When RhGa (Pm-3m) is measured, the volume is 13.55 Å³/atom (diffraction). RhGa in P2_13 was studied in GGA-PBEsol, where its volume per atom equals 13.9 A^3/atom.

Experiment gives NaBr (Fm-3m) a volume of 26.64 Å³/atom (diffraction). rock-salt NaBr was studied in PW91, where its volume per atom equals 27.4 A^3/atom.

TaMoN2 in P-6m2 was studied in PET-OMAD-S (machine-learned potential), where its volume per atom equals 10.2 A^3/atom.

Ti3AlB in Pm-3m was studied in TPSS, where its volume per atom equals 15.4 A^3/atom.